First-principles data

Formula & Space group & measured & Method & Mean atomic volume [Å³ per atom] \\
\hline
zinc-blende mercury selenide & #216 & volume 27.98 Å³/atom (diffraction) & PBEsol & 29.0 \\
elpasolite CLLC & - & - & PET-OMat-S (machine-learned potential) & 31.9 \\